[PBE] ilmenite-type nickel titanate: formation energy from the elements = -2.07 eV atom⁻¹; vs experiment: formation enthalpy -1202.4 kJ/mol, or -2.4924 eV/atom (298 K)
[r2SCAN] monoclinic TbO(OH) (terbium oxyhydroxide) (P21/m): formation energy from the elements = -2.88 eV atom⁻¹
[r²SCAN+rVV10] Na2Ba2OTe2 (Pccm): formation energy from the elements = -1.84 eV atom⁻¹
[r²SCAN+rVV10] CsAu (Pnma): formation energy from the elements = -0.32 eV atom⁻¹
[r2SCAN] L21 Fe2TiSn: formation energy from the elements = -0.12 eV atom⁻¹
[r2SCAN] HfPt4 (P4/mmm): formation energy from the elements = -0.92 eV atom⁻¹
[PBE] orthorhombic praseodymium cobaltite: formation energy from the elements = -2.14 eV atom⁻¹
[r2SCAN] cubic Zn4Fe4N7 (F-43m): formation energy from the elements = 0.05 eV atom⁻¹
[PBE] TaRuOs (Pnma): formation energy from the elements = -0.21 eV atom⁻¹
[r²SCAN+rVV10] tetragonal MgNiO2 (P4/mmm): formation energy from the elements = -2.14 eV atom⁻¹
[r²SCAN+rVV10] orthorhombic BaMg2Te3 (Cmcm): formation energy from the elements = -1.35 eV atom⁻¹
[r2SCAN] orthorhombic SrAlF5 (strontium aluminum fluoride) (Pnma): formation energy from the elements = -4.01 eV atom⁻¹
[r²SCAN+D4] IrTeI (P-3): formation energy from the elements = -0.20 eV atom⁻¹
[r2SCAN] rhombohedral Tl3AsSe3 (thallium arsenic selenide) (R3m): formation energy from the elements = -0.38 eV atom⁻¹
[r2SCAN] MgPt (P4/mmm): formation energy from the elements = -0.91 eV atom⁻¹; vs experiment: MgPt (P213): formation enthalpy -157 kJ/mol (give or take 0.022, at 298 K, by solution calorimetry)
[r2SCAN] MgClF (P4/nmm): formation energy from the elements = -2.83 eV atom⁻¹
[PBE0] α-lithium aluminate: formation energy from the elements = -2.85 eV atom⁻¹; vs experiment: LiAlO2 (P41212): formation enthalpy -1188 kJ/mol, or -3.079 eV/atom (298.15 K, isoperibol solution calorimetry)
[r2SCAN] orthorhombic NaLi5B2N4 (Cmmm): formation energy from the elements = -0.89 eV atom⁻¹
[r2SCAN] monoclinic Ba2LaNbO6 (C2/m): formation energy from the elements = -3.31 eV atom⁻¹
[PBE] cubic CoNiAl2 (Fm-3m): formation energy from the elements = -0.59 eV atom⁻¹
[PBE] tetragonal CaSn2F6 (P42/m): formation energy from the elements = -2.77 eV atom⁻¹
[PBE] BaPdF4 (I4/mcm): formation energy from the elements = -2.58 eV atom⁻¹
[r2SCAN] orthorhombic Na5TlS4 (Pmn21): formation energy from the elements = -1.05 eV atom⁻¹
[r2SCAN] cubic CaMgSn (F-43m): formation energy from the elements = -0.36 eV atom⁻¹
[r2SCAN] Li2MnP (P4/nmm): formation energy from the elements = -0.54 eV atom⁻¹
[r²SCAN+U] orthorhombic CdMnOF2 (Cmcm): formation energy from the elements = -2.24 eV atom⁻¹
[r²SCAN+rVV10] monoclinic Rb2Ti5O8N2 (Cm): formation energy from the elements = -2.81 eV atom⁻¹
[r²SCANh] cubic Ba2PbTiO6 (Fm-3m): formation energy from the elements = -2.66 eV atom⁻¹
[r2SCAN] Cs2LiAuI6 (I4/mmm): formation energy from the elements = -1.02 eV atom⁻¹
[r2SCAN] rhombohedral EuCO3 (europium(II) carbonate) (R-3c): formation energy from the elements = -2.34 eV atom⁻¹
[r2SCAN] orthorhombic FeCoP2 (Pmc21): formation energy from the elements = -0.48 eV atom⁻¹
[r2SCAN] Mg2Si (Fm-3m): formation energy from the elements = -0.20 eV atom⁻¹; vs experiment: formation enthalpy -67 kJ/mol